Calculated properties

According to DFT-PBEsol, a (101̄0)-oriented film of strontium (Sr) (~7 Å thick, outermost Sr replaced by Ca) has a workfunction of 2.63 eV.

According to DFT-PBEsol, the (100) surface of AgCu2AuSn2 [I4mm] (4.1 Å film) has a workfunction of 4.32 eV.

At the DFT-PBE level, a (101̄1)-oriented Mn₄Cu surface [#166] (film thickness 6.4 Å) (remark: doubtful) shows a workfunction of 4.17 eV.

According to DFT-r2SCAN, the (100) surface of LaRhGe3 [I4mm] (6.6 Å film) has a workfunction of 3.97 eV.

At the DFT-r2SCAN level, a (100)-oriented Zr₃Ta₂C₅ surface [#166] (film thickness 5.6 Å) shows a workfunction of 4.77 eV.

At the DFT-PBEsol level, a (101̄0)-oriented film of CaLi₂ (thickness t ≈ 11 Å) shows a workfunction of 2.85 eV.

At the DFT-r2SCAN level, the (112̄0) facet of dibarium nitride (Ba₂N) [#166] (film thickness 3.9 Å) shows a workfunction of 1.70 eV.

According to DFT (LDA), a (0001) film of Ni2In3 (about 10 Å thick) has a workfunction of 4.37 eV.

At the DFT-PBEsol level, the (11-20) surface of CoCuSbAs [P3m1] (5.7 Å film) shows a workfunction of 4.65 eV.

At the DFT-r2SCAN level, a (100)-oriented epsilon-Cu₃Sn surface [#59] (film thickness 4.3 Å) shows a workfunction of 4.60 eV.

According to DFT-PBE, a free-standing 2D crystal of In₂Te₂S has a workfunction of 5.24 eV.

At the DFT-PBE level, a (112̄0)-oriented HfZrCN surface [#160] (film thickness 9.7 Å) shows a workfunction of 3.16 eV.

At the DFT-r2SCAN level, the (100) surface of TaW [Cmmm] (8.0 Å film) shows a workfunction of 3.95 eV.

At the DFT-HSE06 level, a free-standing 2D crystal of tantalum ditelluride (TaTe₂) (remark: doubtful: this k-mesh is coarse for a metal) shows a workfunction of 4.90 eV.

According to DFT-PBE, a (112̄0)-oriented WC-type niobium mononitride surface [#187] (film thickness 7.4 Å) has a workfunction of 4.04 eV. Measurements on NbN (phase not stated) find a work function of 3.92 eV.

At the DFT (LDA) level, a (001)-oriented W₂MoSi₆ surface [#21] (film thickness 19.9 Å) shows a workfunction of 4.38 eV.

At the WC level, a (101)-oriented film of elemental mercury (Hg) (thickness t ≈ 12 Å) shows a workfunction of 4.47 eV.

At the DFT-PBEsol level, a (112̄0)-oriented 6R-calcium disilicide surface (film thickness 5.8 Å) shows a workfunction of 3.66 eV.

According to DFT-PBE, a (100)-oriented HfTi₅N₆ surface [#12] (film thickness 12.9 Å) has a workfunction of 2.90 eV.

According to DFT-PBE, a (111)-oriented ordered Mg₀.₂₅Cd₀.₇₅ surface [#221] (film thickness 10.3 Å) has a workfunction of 3.92 eV.

According to PBEsol+D3(BJ), a (0001)-oriented film of lithium bismuthide (Li₃Bi) (~8 Å thick, outermost Li replaced by Ag) has a workfunction of 3.44 eV.

At the DFT-r2SCAN level, a (001)-oriented ordered CoGe₀.₅Si₀.₅ surface [#4] (film thickness 13.5 Å) shows a workfunction of 4.56 eV.

At the DFT-PBEsol level, a (110)-oriented NaBi surface [#123] (film thickness 7.2 Å) shows a workfunction of 3.78 eV.

At the DFT-PBEsol level, a (100)-oriented YInN₂ surface [#129] (film thickness 8.6 Å) shows a workfunction of 3.64 eV.

At the r2SCAN+rVV10 level, a free-standing 2D crystal of niobium diselenide (NbSe₂) [#194] (5-layer slab) shows a workfunction of 5.79 eV. Experimentally, NbSe2 (P63/mmc) has a work function of 5.9 eV.

At the WC level, the (100) surface of CaAg [Cmcm] (8.2 Å film) shows a workfunction of 2.93 eV.

At the DFT (LDA) level, the (110) surface of VMoNi4 [C2/m] (9.8 Å film) shows a workfunction of 4.72 eV.

At the DFT-r2SCAN level, the (11-20) surface of TiNbC [P3m1] (7.6 Å film) shows a workfunction of 3.23 eV.

At the DFT-PBEsol level, a (101̄0)-oriented film of SnCu (~7 Å thick, outermost Sn replaced by Au) shows a workfunction of 4.87 eV.

According to DFT-r2SCAN, a (100)-oriented B27 titanium monosilicide surface (film thickness 12.9 Å) has a workfunction of 2.88 eV.

According to DFT-r2SCAN, a (001)-oriented C54-titanium disilicide surface (film thickness 6.4 Å) has a workfunction of 3.78 eV. Experimentally, TiSi2 (Fddd) has a work function of 3.95 eV.

According to DFT (LDA), a (110) film of Au5Ag (about 8 Å thick ({210} on the underlying cubic axes), with Pd for the outermost Au) has a workfunction of 5.14 eV.